Calculated properties

According to r2SCAN+D3(BJ)-ATM, C₆Cl₂N₂S₄ in No. 14 has a calculated electronic band gap of 0.9 eV.
At the r2SCAN+D3(BJ) level, CuSnZn2O4 in Imm2 (at 8 GPa) shows a V/N of 12 Å^3/atom.
According to LAK, CO2 in P42/mnm (at 4 GPa) has an optical transition energy (median) of 10.33 eV.
At the DFT-PBEsol level, Mg₂BeSe₂Te in No. 156 shows a directionally averaged hole effective mass (harmonic mean) of 0.397 m_0, a Hill-averaged shear modulus GH of 19.17 GPa, a Young's modulus E in the Hill approximation of 51.09 GPa, an elastic constant C11 of 81.14 GPa and an elastic constant C12 of 35.26 GPa.
At the AM05 level, ordered Cs₀.₅Rb₀.₅BaP in No. 115 shows a CBM effective mass of 0.28 m_0.
At the DFT-PBEsol level, HfZr2NbSe8 in I4/mmm shows a heat of formation of -0.8 eV/atom.
According to DFT-PBEsol, Sc2GaAlN4 in I-4 (+1.5% uniaxial strain along [110]) has a V/N of 13 Å^3/atom.
At the DFT-PBEsol level, Ga₄AuAg₂ in No. 12 (remark: without LO-TO splitting) shows a highest phonon wavenumber at q = 0 (without LO–TO splitting) of 212 cm⁻¹.
According to DFT-r2SCAN, AgRbC₂ in No. 131 has a bulk elastic modulus of 26 GPa.
At the DFT-HSE06 level, dichromium boride in No. 70 (uniaxial ε_[100] = +4.5%, ε⊥ = 0) shows a calculated electronic band gap of 0.0 eV. Experimentally, unstrained Cr2B (Fddd) has a band gap of 0 eV (a metal, no gap).
According to DFT-HSE06, ordered Ga₀.₄Al₀.₆P in No. 8 (ε_[100] = -0.75%, uniaxial) has a calculated Eg (direct) of 2.842 eV and an optical transition energy (median) of 5.548 eV.
At the DFT-r2SCAN level, K2BaIrO4 in I-4m2 (-2% biaxial strain in the (001) plane) shows a V/N of 17 Å^3/atom.
According to DFT-r2SCAN, ordered Ba₀.₂₅Sr₀.₇₅ZrO₃ in No. 38 (remark: doubtful) has a directionally averaged hole effective mass (harmonic mean) of 1.987 m_0.
At the r2SCAN+rVV10 level, Al₂GaCo in No. 63 shows a heat of formation of -0.2 eV/atom.
At the PBEsol+DMFT level, Co₂GdGe₂ in No. 139 shows a largest lasting magnetic moment of any d shell in the paramagnetic regime of 0.201 μB, a maximum short-time (τ = 0) d-shell moment of 1.413 μB and a mass enhancement m*/m of 1.322.
At the HISS level, Ga₄Au₃NiCa₂ in No. 115 (+3.6% (100) biaxial strain) shows a half-trace of the in-plane stress tensor (compression negative) of 2.795 GPa.
At the MS1 level, ordered AlGaS₀.₅Se₂.₅ in No. 8 (remark: doubtful) shows a directionally averaged hole effective mass (harmonic mean) of 0.473 m_0.
At the DFT-r2SCAN level, Al₂NiLu in No. 63 (with the lattice vectors of LuNiIn₂) shows an average nearest-neighbour interatomic distance of 2.624 Å and an avg. NN distance at the Al site (12 neighbors) of 3.034 Å.
According to B3LYP, SrS3 in Aea2 (+2.4% biaxial strain in the (001) plane) has a calculated electronic band gap of 2.6 eV.
At the DFT-r2SCAN level, FePd4Ni4 in I4/mmm (+1.5% biaxial strain in the (110) plane) shows a mean density of states in a window of roughly ±0.2 eV centred on EF of 0.800 states/eV per atom, a near-EF spin polarization of -67.44 %, a maximum site-projected spin moment of 3.396 μB, an energy difference ΔE with respect to the unstrained lattice of 3.496 meV per atom and a half-trace of the in-plane stress tensor (compression negative) of 2.768 GPa.
According to r2SCAN+rVV10, C22Cl14 in C2/m has a calculated electronic band gap of 1.9 eV.
According to DFT-r2SCAN, CoCrSb in Pnma (remark: doubtful) has a V/N of 16 Å^3/atom.
At the DFT-HSE06 level, Sc₂BaS₄O₁₂ in No. 2 shows a density of 3.146 g/cm³, an average nearest-neighbour interatomic distance of 1.645 Å, a lattice parameter along the a axis of 5.198 Å, a unit-cell parameter b of 7.037 Å, a c lattice constant of 7.937 Å and an avg. NN distance at the S site (3 neighbors) of 1.524 Å.
According to SevenNet-l3i5 (machine-learned potential), Al₂GaIn₃Sb₆ in No. 21 has a lowest zone-centre optic mode frequency (negative when imaginary) of 39.90 cm⁻¹.
According to SevenNet-l3i5 (machine-learned potential), ordered Cd₀.₇₅Zn₀.₂₅Te in No. 160 (remark: without LO-TO splitting) has a highest phonon wavenumber at q = 0 (without LO–TO splitting) of 166 cm⁻¹.
At the DFT-HSE06 level, AsInPbCl6 in P312 (on the lattice of ScInPbCl6) shows an average nearest-neighbour interatomic distance of 2.633 Å and an avg. NN distance at the As site (6 neighbors) of 2.507 Å.
According to DFT-PBEsol, Fe₂CaB₂ in No. 139 (at a pressure of 2 GPa) has a V/N of 12 Å^3/atom.
According to DFT-r2SCAN, NiRhSi₃Ge in No. 8 has a V/N of 14 Å^3/atom.
At the r2SCAN+D3(BJ) level, Y2H2BrI3 in P-3m1 (P-3m1 order with 20% unlike pairs) shows a V/N of 25 Å^3/atom.
According to DFT-r2SCAN, MgSr₃O in No. 221 has a heat of formation of -1.2 eV/atom.
According to DFT-r2SCAN, In3BP4 in Imm2 (-1.2% biaxial strain in the (001) plane) has a lattice parameter along the a axis of 3.779 Å, a unit-cell parameter b of 11.81 Å, a c lattice constant of 8.109 Å, a density of 4.398 g/cm³, an average nearest-neighbour interatomic distance of 2.290 Å and a minimum first-shell coordination distance d_min of P of 1.788 Å.
At the DFT-HSE06 level, lithium superoxide in No. 58 shows a calculated electronic band gap of 0.0 eV.